Calculated properties

| compound | space group | case | method | atomic volume [Å³/atom] | experimental value |
|---|---|---|---|---|---|
| Li7Zn10Al3 | R3 | - | r2SCAN | 14.1 | - |
| ScNiGe2 | Cmcm | - | r2SCAN | 16.2 | - |
| Hf3Ge2O10 | P-1 | - | PBE | 11.3 | - |
| CsMgMn3As3 | Pma2 | - | r²SCAN+rVV10 | 24.0 | - |
| Nb2Be2Zn | P4/mbm | - | r2SCAN | 13.2 | - |
| RbAsF6 | R-3m | - | r²SCAN+rVV10 | 14.7 | - |
| MnTcO3 | Pnma | - | r²SCAN+U | 10.7 | - |
| Ce2PdIn8 | P4/mmm | - | PBE | 25.2 | - |
| FeNi2Al3 | P-3m1 | - | r2SCAN | 11.8 | - |
| WCrSi | Cmcm | no spin | r2SCAN | 12.7 | - |
| MnInBr3 | Pnma | - | r²SCAN+U+rVV10 | 28.3 | - |
| TiCo3B2 | P6/mmm | - | PBE | 9.8 | - |
| V2CN | R-3m | - | r2SCAN | 8.8 | - |
| LaNi2P2 | P4/nmm | - | r2SCAN | 15.4 | LaNi2P2 (I4/mmm): volume = 15.47 Å³/atom (diffraction) |
| Tl3Cr4O12 | R3 | - | r²SCAN+U | 16.3 | - |
| NiMn2VO6 | P1 | - | r²SCAN+rVV10 | 9.7 | - |
| Fe3Ni | Fm-3m | - | PBE | 11.7 | - |
| Na2Pd(SeO4)2 | P-1 | - | r2SCAN | 14.9 | volume = 14.77 Å³/atom (193 K, diffraction) |
| SiP2O7 | P63/m | - | r²SCAN+rVV10 | 11.4 | SiP2O7 (P21/c): volume = 11.01 Å³/atom (diffraction) |
| NaFe3O2N2 | R-3m | - | r2SCAN | 10.0 | - |
| SrCaBr4 | P2/m | - | optB86b-vdW | 34.3 | - |
| CdInGaTe4 | I-4 | - | HSE06 | 34.4 | - |
| ScPt2Zn | Fm-3m | - | PBE | 16.2 | - |
| MnCrO3 | P-1 | - | r²SCAN+rVV10 | 9.8 | - |
| BePO2F3 | I212121 | - | PBE | 17.5 | - |
| CaNi2Pb | P4mm | - | r2SCAN | 19.9 | - |
| MnO | I-4m2 | - | r²SCAN+U | 13.2 | MnO (Fm-3m): volume = 10.96 Å³/atom (diffraction) |
| cubic BaZrO3 | Pm-3m | - | r²SCAN+rVV10 | 14.8 | volume = 14.73 Å³/atom (diffraction) |
| B3PS6 | R3 | - | r²SCAN+rVV10 | 24.7 | - |
| Li2VO3 | R-3c | - | r2SCAN | 8.0 | - |
| CaO·H2O | Pnma | - | PBE | 9.4 | CaH2O2 (P-3m1): volume = 10.84 Å³/atom (83 K, diffraction) |
| ScCoGe | Pnma | - | r2SCAN | 15.4 | - |